At the PBEsol+D3 level, Al₂NP in Cm shows a lowest Γ-point phonon frequency excluding acoustic modes (imaginary reported as negative) of 104.0 cm⁻¹. According to PBEsol, CoPdSi₂ in P2₁ (under biaxial strain of -4.5% in the (001) plane) has an atomic volume of 12.0 Å3/atom. According to PET-MAD-S 1.6 (machine-learned potential), PbCd₂Se₃ in P-3m1 has a ΔH_f of -0.66 eV per atom. At the r2SCAN+rVV10 level, AgMnAs in P4/nmm shows a highest spin moment of any atom of 4.080 Bohr magnetons. According to Tersoff (force field), ordered Ge₀.₁₂₅Si₀.₈₇₅ in Pm ([010], [100] shear strain component = +3%) has a lowest Γ-point phonon frequency excluding acoustic modes (imaginary reported as negative) of 136.1 cm⁻¹. According to PBE, CoSi₂ in P6/mmm has an atomic volume of 12.5 Å3/atom. Measurements on CoSi2 (Fm-3m) find a volume of 12.87 Å³/atom (diffraction). At the SevenNet-0 (machine-learned potential) level, MoFeCo2P2 in P-62m shows a ΔH_f of -0.63 eV per atom. According to PBEsol, YAl₃N₄ in Pm has an atomic volume of 12.2 Å3/atom. At the r2SCAN+rVV10 level, Pb2TiSnO6 in I4mm (at 6 GPa) shows a hole effective mass (harmonic mean over directions) of 0.582 mₑ. At the PET-MAD-S 1.6 (machine-learned potential) level, Sn3Ge4Si3 in Cm (+3% biaxial strain in the (11-20) plane) shows an atomic volume of 26.6 Å3/atom. At the SCAN level, Ba2CaMoO6 in Fm-3m shows an atomic volume of 14.7 Å3/atom. Measurements on it find a volume of 14.71 Å³/atom (diffraction). At the LDA level, NaSmS₂ in R-3m shows a net magnetization of 1.25 μ_B/atom. At the PBEsol level, ordered Cd₀.₅Zn₀.₅S₀.₅Se₀.₅ in R3m ((0001) biaxial strain, ε_∥ = +1%, ε_⊥ = 0) shows a mean nearest-neighbor separation of 2.455 Å, a minimum distance from Zn to its nearest neighbors of 2.431 Å and a longest Zn–X distance (X = first-shell neighbor) of 2.440 Å. At the PBEsol level, YScInN₃ in P3m1 shows an elastic constant C33 of 343.8 GPa, an elastic constant C44 of 88.86 GPa, a Poisson's ratio from the Hill-averaged bulk and shear moduli of 0.260, a longitudinal sound velocity v_l (polycrystalline) of 7.153 km s⁻¹, a transverse elastic wave velocity in the polycrystal of 4.071 km s⁻¹ and an elastic Debye temperature θ_D of 578.3 K. According to SevenNet-l3i5 (machine-learned potential), Pb₂HfRuO₆ in Fm-3m has a ΔH_f of -1.75 eV per atom. According to rev-vdW-DF2, ordered W₀.₂₅Mo₀.₇₅Te₂ in Imm2 (+2.4% uniaxial deformation along [010]) has a longest W–X distance (X = first-shell neighbor) of 2.738 Å and an average strain perpendicular to the loading direction of -0.151 %.